DFT results

Compound & Space group & System & experimental value & Theory & Remark & Result \\
\hline
InGaNAs(11-20) surface & No. 160 & thickness t = 7.6 Å & - & PBE & - & EA 4.53 eV \\
3R-WS2 & - & freestanding sheet, 2 layers thick & - & PBE & doubtful & EA 3.84 eV \\
Sc2InN3 & No. 164 & O on the N site (ON) (next to 3 In and 3 Sc), sublattice concentration 1/12 & - & PBEsol & - & energy of substitution -2.52 eV \\
ordered InAl0.5Ga0.5S3 & No. 1 & - & - & r2SCAN & - & D_calc 3.508 g cm⁻³; average nearest-neighbour interatomic distance 2.276 Å; unit-cell edge length a 6.760 Å; unit-cell parameter b 6.760 Å; cell parameter along the c axis 7.257 Å; Ga–neighbour distance averaged over the 4 closest atoms 2.299 Å \\
Si3C2Ge & Pmm2 & neutral Si vacancy (site 3 of 4), 24-atom cell, from the pure elements & - & PBE & - & formation energy 0.25 eV \\
alpha-GeS & - & freestanding sheet, 2 layers thick & - & LDA & doubtful & directionally averaged hole effective mass (harmonic mean) 1.378 mₑ \\
Al2O3 & - & (100)-oriented slab, thickness t ≈ 12 Å & - & HSE06@PBE & - & calculated Eg (direct) 6.335 eV \\
HfZrTiN3 & No. 156 & W on the Ti site (WTi), sublattice concentration 1/4 & - & r2SCAN & - & energy of substitution 3.71 eV \\
SnGe2Si3N8 & C2 & In substituting for Si (site 2 of 2), 1 in 6 & - & PBE+D3 & - & net spin magnetization integrated over the cell 1 μB; largest atomic spin magnetic moment 0.526 μB \\
Ni2Ga3 & No. 164 & - & - & PBEsol & - & average DOS within approximately ±0.2 eV of the Fermi level 0.282 states/eV per atom \\
FeNiB2(010) surface & No. 11 & thickness t = 6.0 Å & - & PET-OMat-S (machine-learned potential) & - & γ_surf 2.81 J/m2 \\
ordered MgS0.5Se0.25Te0.25 & No. 156 & - & - & PBEsol & - & calculated band-gap energy 1.35 eV \\
alpha-Ga2O3 & R-3c & (0001) surface, 6.7 Å film & - & MACE-MPA-0+D3(BJ) (machine-learned potential) & - & γ_surf 1.27 J/m2 \\
zinc blende HgSe & No. 216 & - & bulk modulus = 50 GPa & Stillinger-Weber (force field) & - & bulk modulus B0 52 GPa \\
VTaNbC3 & P3m1 & - & - & PBE & - & average DOS within approximately ±0.4 eV of the Fermi level 0.409 states/eV per atom \\
Ti2NbN3 & No. 139 & Mo on the Nb site (MoNb), sublattice concentration 1/5 & - & PBE & doubtful: it includes the strain energy of another functional's geometry & energy of substitution 1.62 eV \\
1T-TiSe2 & No. 164 & freestanding sheet, 3 layers thick & - & rev-vdW-DF2 & - & average DOS within approximately ±0.2 eV of the Fermi level 0.297 states/eV per atom \\
ordered Be5Zn0.5Cd0.5O6 & No. 1 & - & - & PBE+D3(BJ) & doubtful & directionally averaged hole effective mass (harmonic mean) 1.764 mₑ \\
Sn2GeSb6S3Te9 & No. 8 & - & - & PET-OMat-S (machine-learned potential) & doubtful: it includes the strain energy of another functional's geometry & energy relative to the composition-weighted average of GeSb2STe3 and SnSb2STe3 in their R3m forms -0.533 meV atom⁻¹ \\
BiSbI6 & No. 146 & - & - & PBE+D3(BJ) & - & lowest zone-center optical phonon frequency (negative if imaginary) 35.14 cm⁻¹ \\
InGa5P2As4 & No. 156 & neutral Ga vacancy (VGa) (site 3 of 5), 36-atom supercell, referenced to the pure elements & - & PET-OMat-S (machine-learned potential) & - & formation energy 1.45 eV \\
NbSiC2 & No. 186 & - & - & MACE-MPA-0 (machine-learned potential) & - & bulk modulus B0 124 GPa \\
Ca3Hg2 & - & (100) film, about 8 Å thick, with Ag for the outermost Hg & - & PBE+D4 & doubtful & average DOS within approximately ±0.2 eV of the Fermi level 0.766 states/eV per atom \\
half-Heusler HfNiSi(110) surface & - & thickness t = 10.1 Å & - & rSCAN & - & vacuum work function 4.17 eV \\
InBNP & No. 160 & - & - & HSE06 & - & calculated Eg (direct) 0.828 eV \\
rock-salt GaAs & Fm-3m & - & GaAs (F-43m): volume = 22.59 Å³/atom (diffraction) & PBEsol & - & volume per atom 18.7 A^3/atom \\
NbMoN2(11-20) surface & No. 187 & thickness t = 7.3 Å & - & PBEsol & - & average DOS within approximately ±0.2 eV of the Fermi level 0.410 states/eV per atom \\
Ge3TiO8 & C2/m & - & - & r2SCAN & - & unit-cell edge length a 8.916 Å; unit-cell parameter b 5.815 Å; cell parameter along the c axis 4.460 Å; angle β between the conventional lattice vectors a and c 90.24 ° \\
ordered Mg0.4Cd0.4Hg0.2Te & No. 160 & Sb on the Cd site (SbCd) (site 1 of 2), 16.7% Sb doping & - & TPSS & doubtful: the moment doesn't fit the electron count, so bands are partly filled on this k-mesh & calculated widest gap in the density of states around EF 0.572 eV; calculated E_gap (HOMO-LUMO) 0.000 eV \\
ordered Mg0.2Zn0.6Cd0.2O & No. 8 & - & - & SevenNet-0 (machine-learned potential) & - & heat of formation -1.61 eV atom⁻¹ \\
LaNiBN & No. 129 & Al on the Ni site (AlNi), sublattice concentration 1/8 & - & LDA & - & average DOS within approximately ±0.4 eV of the Fermi level 0.389 states/eV per atom \\
AgNO2 & No. 44 & freestanding sheet, 2 layers thick & - & LDA & - & cleavage energy 0.39 J/m2 \\